vdW-DF-cx run on CaWO4 [I41/a] finished: lowest zone-center optical phonon frequency (negative if imaginary) = 75.35 cm-1
r2SCAN run on Bi4Se3O4 [Amm2] (remark: without LO-TO splitting) finished: highest-frequency Γ mode without LO–TO splitting = 419 cm-1
r2SCAN run on Y2Fe2CSi2 [C2/m], 1.5 GPa (remark: without LO-TO splitting) finished: highest-frequency Γ mode without LO–TO splitting = 867 cm-1
r2SCAN run on rubidium hexafluorotungstate(V) [R-3], cell parameters taken from RbCrF6 (remark: doubtful: the cells may be in different spin or electronic states, so their differences needn't come from the stated change) finished: lowest zone-center optical phonon frequency (negative if imaginary) = 90.08 cm-1
HISS run on LaPtAsO6 [P312] finished: bulk modulus K = 181 GPa
PBEsol run on Cs5K3S2Se2 [Cm], -1.2% [100] uniaxial strain (remark: without LO-TO splitting) finished: highest-frequency Γ mode without LO–TO splitting = 173 cm-1
r2SCAN run on TiW3 [P4/mmm] finished: ρλ perpendicular to the c-axis = 6.854 10⁻¹⁶ Ω m², (ρλ)_c = 7.902 10⁻¹⁶ Ω m²
PBEsol run on ScGe2NbO6 [Amm2] finished: low-frequency dielectric constant = 24.6
r²SCAN+SOC run on Cd2Be2STe3 [P3m1] finished: mean atomic volume = 26.5 Å3/atom
LDA run on germanium tetrafluoride [I-43m] finished: lowest zone-center optical phonon frequency (negative if imaginary) = 145.1 cm-1
OFR2 run on RaTiO3 [Pm-3m] (remark: doubtful) finished: electron effective mass = 0.64 m_e
spline MEAM (force field) run on alpha-titanium, (10-10) biaxial strain, ε = +1% finished: energy difference ΔE with respect to the unstrained lattice = 1.846 meV per atom, mean in-plane normal stress in the tension-positive convention = 1.683 GPa
r2SCAN run on rock-salt indium monoselenide [Fm-3m], (001) biaxial strain, ε = +0.75% finished: average DOS within approximately ±0.2 eV of the Fermi level = 0.478 states/eV per atom, ⟨v_F⟩ = 8.479 10⁵ m/s
PBEsol run on LaZr5Al4 [P4/mmm] finished: C33 = 130.2 GPa, C44 = 58.92 GPa, Poisson's ratio (Voigt–Reuss–Hill average) = 0.295, polycrystalline P-wave velocity = 5.118 km s⁻¹, shear sound speed (polycrystalline) = 2.758 km s⁻¹, θ_D^el = 336.6 K
PBEsol run on TaMo4 [I4/m], (001) biaxial strain, ε = +3.6% finished: average DOS within approximately ±0.2 eV of the Fermi level = 0.539 states/eV per atom, energy difference ΔE with respect to the unstrained lattice = 61.64 meV per atom, mean in-plane normal stress in the tension-positive convention = 16.31 GPa
PBEsol run on Li3NbSeTe3 [R3m] finished: lowest zone-center optical phonon frequency (negative if imaginary) = -44.84 cm-1
r2SCAN run on CdSnBiSb [I212121] finished: mean atomic volume = 36.5 Å3/atom
PBEsol run on Nb3CrMo4 [P4/mmm], cell parameters taken from Nb3TiMo4 finished: lowest zone-center optical phonon frequency (negative if imaginary) = 58.95 cm-1
SCAN run on Cd5SSe3Te [R3m] finished: calculated minimum direct energy gap = 0.256 eV
TASK run on Na2GaI3 [Immm] (remark: doubtful) finished: electron effective mass = 0.35 m_e
r2SCAN run on Na2CdI4 [I-42m] finished: ΔH_f = -1.24 eV atom⁻¹
HSE12s run on CoPt3 [C2/m], +1.2% biaxial strain in the (001) plane finished: mean atomic volume = 15.0 Å3/atom; vs measured: unstrained CoPt3 (Pm-3m): volume 14.06 Å³/atom (diffraction)
r2SCAN run on K2Li2TeSe [Pmc21] finished: average distance between Se and its 4 nearest neighbours = 2.793 Å
optPBE-vdW run on TeSe2 [R-3m], +1% [1-100] uniaxial strain finished: energy difference ΔE with respect to the unstrained lattice = 0.509 meV per atom, σ_uniaxial (tensile > 0) = 0.581 GPa